Net moment, by material and method

MnSnTeO6 (P321). Measurements give 0.5444 μB (saturation moment per atom, chiral trigonal, MnSb2O6 type, powder, 2.5 K, pulsed-field magnetisation). Calculations give 0.186 μB/atom with r2SCAN+U.

UNiSi2 (Cmcm). Measurements give 0.28 μB (saturation moment per atom, CeNiSi2 type). Calculations give 0 μB/atom with r2SCAN meta-GGA.

spinel CoCr2O4 (Fd-3m). Measurements give 0.0257 μB (saturation moment per atom, spinel, 4 K), 0.01143 μB (saturation moment per atom, normal cubic spinel, single crystal, magnetometry) and 0.0114 μB/atom (the net moment of a conical spiral, on a single crystal). Calculations give 0.429 μB/atom with PBE0, 0.429 μB/atom with r2SCANh, 0.429 μB/atom with r2SCAN meta-GGA, 0.429 μB/atom with DFT (PBE), 0.429 μB/atom with DFT (PBEsol), 0.429 μB/atom with HSE06 hybrid DFT, 0.425 μB/atom with DFT-LDA and 0 μB/atom with rev-vdW-DF2.

CrGeTe3 (R-3). Measurements give 0.6 μB (saturation moment per atom, layered van der Waals honeycomb, single crystal, 2 K, isothermal magnetization). Calculations give 0.6 μB/atom with HSE06 hybrid DFT, 0.599 μB/atom with DFT-LDA, 0.6 μB/atom with rVV10, 0.602 μB/atom with PBE+rVV10L+U, 0.6 μB/atom with r2SCAN+rVV10, 0.6 μB/atom with r2SCAN meta-GGA, 0.6 μB/atom with DFT (PBE) and 0.598 μB/atom with DFT (PBEsol).

C38-type MnAlGe. Measurements give 0.567 μB (saturation moment per atom, Cu2Sb type, spontaneous moment). Calculations give 0.587 μB/atom with DFT (PBEsol), 0.611 μB/atom with DFT (PBE), 0.688 μB/atom with vdW-DF-cx, 0.659 μB/atom with vdW-DF2, 0.72 μB/atom with rSCAN, 1.19 μB/atom with HSE06 hybrid DFT, 0.793 μB/atom with r2SCAN meta-GGA and 0.636 μB/atom with DFT-LDA.

Y2Ni17 (P63/mmc). Experiment gives 0.242 μB (saturation moment per atom, magnetic measurement). Calculations give 0.476 μB/atom with r2SCAN meta-GGA.

LiCeBi2 (P4/nmm). In the lab it is 0.315 μB (saturation moment per atom, tetragonal CeTX2 type, in a saturating field, in the basal plane, 1.8 K, isothermal magnetisation). Calculations give 0 μB/atom with r2SCAN+rVV10.

BaFeO3 (Pm-3m). Experiment gives 0.7 μB (saturation moment per atom, cubic perovskite, powder, in a saturating field, magnetisation). Calculations give 0.8 μB/atom with r2SCAN meta-GGA, 0.799 μB/atom with LDA+U, 0.719 μB/atom with BEEF-vdW, 0.669 μB/atom with DFT-LDA, 0.701 μB/atom with WC, 0.714 μB/atom with DFT (PBEsol), 0.713 μB/atom with DFT (PBE) and 0.8 μB/atom with HSEsol.